Calculated properties

formula, space group, case, functional, remark, result, expt.
Mg2ScCu, I4/mmm, -, DFT (PBEsol), -, bulk modulus B 57 GPa, -
Ti4MoIr5(110) surface, "P4/mmm, No. 123", slab thickness = 8.1 Å, r²SCAN+SOC, -, work function 4.42 eV, -
ordered Ta0.5Nb0.5W0.5Mo1.5(001) surface, "P21/m, No. 11", slab thickness = 8.5 Å, DFT (PBEsol), -, work function 4.19 eV, -
Ga2GeSe, "I-42d, No. 122", -, DFT (PBEsol), -, formation energy from the elements -0.27 eV atom⁻¹, -
ScCoCuIn, F-43m, -, DFT (PBEsol), doubtful, magnetic moment per atom 0.04 Bohr magnetons per atom, -
MgNi4As2, "P42/mnm, No. 136", "neutral arsenic monovacancy, 28-atom supercell, referenced to the pure elements", MACE-MPA-0 (machine-learned potential), -, energy of formation 1.54 eV, -
BaPdP, "P-6m2, No. 187", -, optB88-vdW, -, density of states within about 0.2 eV of the Fermi energy 0.506 states/eV per atom; Fermi velocity averaged over the Fermi surface 5.257 10⁵ m/s, -
TaNbMo2, P4/mmm, -, rMS-RPBEl, doubtful: it includes the strain energy of another functional's geometry, formation energy from the elements -0.16 eV atom⁻¹, -
ordered YGa2Sc0.5Al0.5N4, "Amm2, No. 38", -, SCAN0, -, computed band gap 3.64 eV, -
Zr2Ni2Sn, P42/mnm, "(100) surface, 7.0 Å film", r²SCAN+rVV10, doubtful: it includes the strain energy of another functional's geometry, surface energy per unit area 2.22 J/m², -
TiV3O6, R3m, "Co substituting for V (site 1 of 3), 1 in 9", DFT (PBEsol), -, density of states within about 0.4 eV of the Fermi energy 0.423 states/eV per atom; spin polarization P close to the Fermi level 13.50 %; total spin moment per cell 2.985 μ_B; largest single-site spin moment (m_max) 1.762 μ_B, -
W3Mo2S7Se3, Cm, -, rVV10, -, lowest Γ-point phonon frequency excluding acoustic modes (imaginary reported as negative) 53.82 cm-1, -
Ni3Sn2Sb2, Cm, -, DFT (PBEsol), -, volume per atom 17.8 Å3/atom, -
RbMgRhCl6, "P312, No. 149", -, hybrid DFT (HSE06), -, lattice parameter a 6.313 Å; c 7.451 Å; mass density 2.746 g/cm3; mean distance to the closest neighbouring atom 2.470 Å; min. internuclear distance 2.345 Å, -
TiVGe(001) surface, "P4/nmm, No. 129", slab thickness = 21.0 Å, MVS, -, density of states within about 0.2 eV of the Fermi energy 0.682 states/eV per atom; spin polarization P close to the Fermi level 23.41 %; largest single-site spin moment (m_max) 0.755 μ_B, -
SnPtS4, "P2/m, No. 10", -, HSE06+D3, -, computed band gap 1.98 eV, -
HfCo4Ge6(100) surface, "I-42m, No. 121", slab thickness = 9.2 Å, DFT (r2SCAN), -, density of states within about 0.2 eV of the Fermi energy 0.609 states/eV per atom, -
Sr2AgAuBi2, "P-4m2, No. 115", -, DFT (PBEsol), -, computed band gap 0.00 eV, -
NdRh2Ge2, "I4/mmm, No. 139", -, DFT (r2SCAN), -, magnetic moment per atom 0.66 Bohr magnetons per atom, "saturation moment per atom = 0.518 μB (in a saturating field, 4.2 K, extraction magnetometry)"
V4GaPb, "P4/mmm, No. 123", -, DFT (r2SCAN), -, density of states within about 0.4 eV of the Fermi energy 0.702 states/eV per atom, -
ordered PbS0.4Se0.6, "C2/m, No. 12", "lead-site indium (next to 6 Se), 1 out of 15", DFT (r2SCAN), "doubtful: the moment doesn't fit the electron count, so bands are partly filled on this k-mesh", total spin moment per cell 0.801 μ_B; largest single-site spin moment (m_max) 0.188 μ_B, -
SnPt3SSe7, "P3m1, No. 156", "neutral platinum monovacancy (site 1 of 3), supercell of 36 atoms", r²SCAN+D3(BJ), -, average outward relaxation of the first-neighbor shell around the defect -0.174 Å; largest host-atom relaxation distance 0.508 Å, -
Fe4Ni, "R-3m, No. 166", -, DFT (PBEsol), doubtful; without LO-TO splitting, highest-frequency Γ mode without LO–TO splitting 287 cm-1, -
ordered Ta0.75Nb0.25P(100) surface, "Imm2, No. 44", slab thickness = 8.2 Å, DFT (r2SCAN), -, mean distance to the closest neighbouring atom 2.483 Å; extent of the slab's atomic coordinates along the surface normal 6.816 Å; min. internuclear distance 2.447 Å, -
Zr3Ti3SiAs2, P31m, "P substituting for As, 1 in 6", DFT (r2SCAN), -, substitution energy E_sub -0.39 eV, -
Ag4Al7, "P1, No. 1", "silver-site lithium (site 2 of 4), 1 out of 12", DFT (PBEsol), -, substitution energy E_sub -0.35 eV, -
CoPdGe2Si2, "R3m, No. 160", "silicon-site aluminum (4-fold site), 1 out of 8", hybrid DFT (HSE06), -, substitution energy E_sub -0.81 eV, -
Fe3CoPt4Ni6, "Pm, No. 6", -, MACE-MPA-0 (machine-learned potential), -, Co2Pt2Ni3–Fe2Pt2Ni3 mixing energy (R-3m endmembers as reference) -5.063 meV per atom, -
L12 PtCu3, -, "platinum-site tungsten, 1 out of 8", r²SCAN+rVV10, -, substitution energy E_sub 2.75 eV, -
Hf2Ta2CN3(11-20) surface, "P-3m1, No. 164", slab thickness = 7.7 Å, DFT (PBEsol), -, computed band gap 0.00 eV, -
Sc3Ir2Zn, P4/mmm, "(101) surface, 12.1 Å film", DFT (LDA), -, work function 4.04 eV, -
Ca2MnGe2, "C2/m, No. 12", -, DFT (r2SCAN), -, density of states within about 0.4 eV of the Fermi energy 0.384 states/eV per atom; largest single-site spin moment (m_max) 3.991 μ_B, -